Ti2V (P-6m2, #187); SevenNet-0 (machine-learned potential); volume: 15.9 Å³/atom
gamma-Si3N4 (Fd-3m, #227); DFT (PBEsol); volume: 8.3 Å³/atom [experiment: Si3N4 (P63/m): volume = 10.39 Å³/atom (150 K, diffraction)]
In2GaAsSb2 (Imm2), +1.2% biaxial strain in the (010) plane; DFT (r2SCAN); volume: 31.3 Å³/atom
SnC3 (P-4m2, #115), uniaxially strained by +1.6% along [001]; DFT (PBE); volume: 10.5 Å³/atom
RbBr (Pm-3m), +1% biaxial strain in the (001) plane; PBEsol+D3(BJ); volume: 32.0 Å³/atom [experiment: unstrained RbBr (Fm-3m): volume = 40.65 Å³/atom (diffraction)]
ZrW3Si4 (Pmm2); PET-OMAD-S (machine-learned potential) (remark: doubtful: it relaxed to a cell whose proportions differ from the given one's by over 8%); volume: 15.5 Å³/atom
InGa5N6 (Cm, #8), -1.5% biaxial strain parallel to (001); SevenNet-l3i5 (machine-learned potential); volume: 12.2 Å³/atom
SnGe (R-3m, #166), +1.5% biaxial strain parallel to (0001); DFT (PBEsol); volume: 29.2 Å³/atom
WMoN2Br2 (P-6m2, #187), under 5 GPa; DFT-LDA; volume: 13.4 Å³/atom
half-Heusler DyPtBi, -1.5% biaxial strain parallel to (001); PET-OMat-S (machine-learned potential); volume: 25.1 Å³/atom
RbK2Mn2F7 (I4/mmm, #139), +0.5% biaxial strain parallel to (001); DFT (PBE) (remark: not the ground state); volume: 16.8 Å³/atom
WSSe (P-6m2, #187); GFN1-xTB (tight binding); volume: 17.9 Å³/atom
Al5PAs4 (R3m, #160), +1% biaxial strain parallel to (0001); GFN1-xTB (tight binding); volume: 21.9 Å³/atom
Mn2OS (P2_1/m, #11); DFT (PBEsol); volume: 13.2 Å³/atom
RbBiO2 (C2/c, #15); PBE+D3(BJ); volume: 21.2 Å³/atom
Ge3Si5 (Pmm2, #25), +3% biaxial strain parallel to (001); GFN1-xTB (tight binding); volume: 23.5 Å³/atom
Cu2Cd5 (P6_3/mmc, #194), uniaxially strained by +0.75% along [0001]; PBE+D3(BJ); volume: 18.0 Å³/atom
TaVO5 (Cmcm, #63); DFT (PBE); volume: 16.4 Å³/atom [experiment: TaVO5 (Pnma): volume = 16.19 Å³/atom (diffraction)]
PbSnAsF (Amm2, #38); DFT-LDA; volume: 22.4 Å³/atom
CaF2-type CoSi2; CHGNet 0.3.0 (machine-learned potential); volume: 12.9 Å³/atom [experiment: volume = 12.87 Å³/atom (diffraction)]
BaCaSn2O6 (P4/mmm, #123); DFT (r2SCAN); volume: 13.6 Å³/atom
CaGa2Al2 (Imm2, #44); MACE-MPA-0 (machine-learned potential); volume: 20.3 Å³/atom [experiment: CaGa2Al2 (I4/mmm): volume = 20.16 Å³/atom (diffraction)]
low quartz (SiO2), uniaxially strained by +2% along [0001]; non-SCC DFTB (tight binding); volume: 12.5 Å³/atom [experiment: unstrained SiO2 (P3121): volume = 12.56 Å³/atom (diffraction)]
t-ZrO2; rigid-ion Morse (force field) (remark: doubtful); volume: 11.0 Å³/atom [experiment: volume = 11.16 Å³/atom (diffraction)]